At the r²SCAN level, Ir3Ni7 (C2/m, no. 12) shows a lattice parameter a of 12.96 Å, a cell parameter along the b axis of 3.619 Å, a length of lattice vector c of 5.079 Å, a mass per unit volume of 14.09 g/cm^3, a mean nearest-neighbor separation of 2.508 Å and an angle β between the conventional lattice vectors a and c of 102.3 degrees.

At the r²SCAN level, I(Te) (site 1 of 2) in Mg2Cd2SeTe3 (Pmm2, no. 25) (substituted fraction x = 1/12) shows a lattice parameter a of 4.611 Å, a cell parameter along the b axis of 9.033 Å, a length of lattice vector c of 6.354 Å, an average distance from the dopant site to its 4 nearest neighbors of 3.068 Å and a ΔV/V (per-atom volumes) of 1.516 %.

Experiment gives CsCaH3 (Pm-3m) a = 4.617 Å (powder diffraction). According to HSE, cubic perovskite CsCaH3 has a lattice parameter a of 4.613 Å, a mass per unit volume of 2.978 g/cm^3, a mean nearest-neighbor separation of 2.497 Å and a mean bond length at the Cs site for 12-fold coordination of 3.262 Å.

According to r²SCAN, Ag(Si) in hexagonal diamond Si (P63/mmc, no. 194) (substituted fraction x = 1/48) has a lattice parameter a of 3.828 Å, a length of lattice vector c of 6.377 Å, an average distance from the dopant site to its 4 nearest neighbors of 2.442 Å and a ΔV/V (per-atom volumes) of 0.367 %.

According to r²SCAN, Sr3Mg4Au4 (Immm) has a lattice parameter a of 4.348 Å, a cell parameter along the b axis of 8.261 Å and a length of lattice vector c of 15.33 Å.

At the r²SCAN level, Mg3Cd3S2Te4 (P1, no. 1) shows a lattice parameter a of 4.462 Å, a cell parameter along the b axis of 8.891 Å and a length of lattice vector c of 9.731 Å.

At the HSE level, Fe substituting for Rh in K4RhO5 (I4) (1 in 4) shows a lattice parameter a of 8.089 Å, a length of lattice vector c of 5.421 Å, an average distance from the dopant site to its 5 nearest neighbors of 1.779 Å and a ΔV/V (per-atom volumes) of -0.189 %.

According to r²SCAN, a sheet of At (remark: doubtful: the k-mesh, or the interpolation on it, may be too coarse) has a lattice parameter a of 4.490 Å and a cell parameter along the b axis of 10.41 Å.

According to r²SCAN, Hf4NiGe4 (C2/m, no. 12) has a lattice parameter a of 9.867 Å, a cell parameter along the b axis of 3.753 Å, a length of lattice vector c of 8.850 Å, a mass per unit volume of 11.44 g/cm^3, a mean nearest-neighbor separation of 2.563 Å and an angle β between the conventional lattice vectors a and c of 109.7 degrees.

According to r²SCAN, Ru(Bi) in SrBi2O6 (P-31m, no. 162) (substituted fraction x = 1/6) has a lattice parameter a of 5.514 Å, a length of lattice vector c of 5.349 Å, an average distance from the dopant site to its 6 nearest neighbors of 1.950 Å and a ΔV/V (per-atom volumes) of -2.337 %.

At the GGA-PBEsol level, Co(Fe) in Ti2MnFePt2Al2 (P-4m2, no. 115) (substituted fraction x = 1/4) shows a lattice parameter a of 4.237 Å, a length of lattice vector c of 6.001 Å, an average distance from the dopant site to its 8 nearest neighbors of 2.600 Å and a ΔV/V (per-atom volumes) of 0.175 %.

At the r²SCAN level, Mg2YAg (F-43m, no. 216) shows a lattice parameter a of 7.087 Å.

At the r²SCAN level, TaNb2CN2 (P3m1, no. 156) shows a lattice parameter a of 3.002 Å and a length of lattice vector c of 16.59 Å.

At the HSE level, CaNiPt3O8 (R-3m, no. 166) shows a lattice parameter a of 6.142 Å and a length of lattice vector c of 16.41 Å.

At the r²SCAN level, Ga substituting for Pb in CsAgPbF6 (P312) (25% Ga) shows a lattice parameter a of 5.999 Å, a length of lattice vector c of 6.217 Å, an average distance from the dopant site to its 6 nearest neighbors of 1.904 Å and a ΔV/V (per-atom volumes) of -4.764 %.

According to GGA-PBEsol, TiS2 (I41/amd, no. 141) has a lattice parameter a of 6.811 Å and a length of lattice vector c of 9.602 Å.

At the r²SCAN level, N(C) (site 2 of 2) in Ti5Al2C3 MAX phase (N doping level: 16.7%) shows a lattice parameter a of 3.055 Å, a length of lattice vector c of 48.33 Å, an average distance from the dopant site to its 6 nearest neighbors of 2.113 Å and a ΔV/V (per-atom volumes) of -0.942 %.

At the r²SCAN level, N(Se) in rock-salt SnSe (Fm-3m, no. 225) (substituted fraction x = 1/16) (remark: doubtful: the cells may differ in a second way, such as a distortion that only some of them made, so their differences needn't come from the stated change) shows a lattice parameter a of 6.049 Å, an average distance from the dopant site to its 6 nearest neighbors of 2.886 Å and a ΔV/V (per-atom volumes) of 1.033 %.

At the GGA-PBEsol level, Ir substituting for Sr in Sr2SnO4 (P42/ncm) (1 in 8) shows a lattice parameter a of 5.792 Å, a length of lattice vector c of 12.45 Å, an average distance from the dopant site to its 7 nearest neighbors of 2.661 Å and a ΔV/V (per-atom volumes) of 0.832 %.

According to r²SCAN, Cu substituting for Co in Mo2Ir3Co3 (P-6m2) (1 in 9) has a lattice parameter a of 5.380 Å, a length of lattice vector c of 4.252 Å, an average distance from the dopant site to its 12 nearest neighbors of 2.674 Å and a ΔV/V (per-atom volumes) of 0.483 %.

According to r²SCAN, Fe(Ni) in Co2NiCuAl4 (P4mm, no. 99) (substituted fraction x = 1/4) (remark: doubtful) has a lattice parameter a of 2.867 Å, a length of lattice vector c of 11.54 Å, an average distance from the dopant site to its 8 nearest neighbors of 2.473 Å and a ΔV/V (per-atom volumes) of 0.266 %.

At the r²SCAN level, FeCo2PtNi4 (P4mm, no. 99) shows a lattice parameter a of 3.567 Å and a length of lattice vector c of 7.181 Å.

According to rVV10, As(Ge) (site 2 of 2) in GeNO2 (Pm, no. 6) (substituted fraction x = 1/8) has a lattice parameter a of 4.944 Å, a cell parameter along the b axis of 3.070 Å, a length of lattice vector c of 8.092 Å, an average distance from the dopant site to its 4 nearest neighbors of 1.860 Å and a ΔV/V (per-atom volumes) of 1.540 %.

At the r²SCAN level, Y4SnTe4 (C2/m, no. 12) shows a lattice parameter a of 14.63 Å, a cell parameter along the b axis of 4.380 Å, a length of lattice vector c of 10.76 Å, a mass per unit volume of 5.477 g/cm^3, a mean nearest-neighbor separation of 3.080 Å and an angle β between the conventional lattice vectors a and c of 120.1 degrees.

At the GGA-PBEsol level, Y3Tl (R-3m, no. 166) (ε_biaxial = +0.75%, strain plane (111)) shows a lattice parameter a of 6.816 Å and a length of lattice vector c of 8.251 Å.

According to HSE, Sb substituting for Cd (site 1 of 2) in MgCdTe2 (Cm) (1 in 12) has a lattice parameter a of 15.34 Å, a cell parameter along the b axis of 4.627 Å, a length of lattice vector c of 7.975 Å, an average distance from the dopant site to its 4 nearest neighbors of 3.099 Å and a ΔV/V (per-atom volumes) of 0.893 %.

According to GGA-PBEsol, a (10-10) film of Fe3Sn (film thickness ~9 Å) has a lattice parameter a of 4.253 Å, a cell parameter along the b axis of 5.352 Å, a mean nearest-neighbor separation of 2.452 Å and a distance between the outermost atomic planes of 7.933 Å.

At the r²SCAN level, Au2Cu3 (Immm, no. 71) shows a lattice parameter a of 2.772 Å, a cell parameter along the b axis of 3.431 Å, a length of lattice vector c of 14.77 Å, a mass per unit volume of 13.82 g/cm^3, a mean nearest-neighbor separation of 2.566 Å and a shortest interatomic contact of 2.488 Å.

At the r²SCAN level, P(Se) (site 2 of 3) in Cd8SSe3Te4 (P3m1, no. 156) (substituted fraction x = 1/9) shows a lattice parameter a of 4.438 Å, a length of lattice vector c of 29.37 Å, an average distance from the dopant site to its 4 nearest neighbors of 2.509 Å and a ΔV/V (per-atom volumes) of -0.672 %.

At the r²SCAN level, a vanadium-on-iron substitution (8-fold site) in Fe5Si3 (P63/mcm, no. 193) (substituted fraction x = 1/20) shows a lattice parameter a of 6.733 Å, a length of lattice vector c of 4.691 Å, an average distance from the dopant site to its 8 nearest neighbors of 2.414 Å and a ΔV/V (per-atom volumes) of 1.485 %.

According to HSE, Sb(Bi) in LuBiO3 (R3c, no. 161) (Sb doping level: 12.5%) has a lattice parameter a of 6.026 Å, a length of lattice vector c of 15.31 Å, an average distance from the dopant site to its 6 nearest neighbors of 2.476 Å and a ΔV/V (per-atom volumes) of 2.239 %.

At the r²SCAN level, Pb(Bi) in Bi2Pd (Pa-3, no. 205) (substituted fraction x = 1/16) shows a lattice parameter a of 6.772 Å, an average distance from the dopant site to its 4 nearest neighbors of 2.881 Å and a ΔV/V (per-atom volumes) of -0.015 %.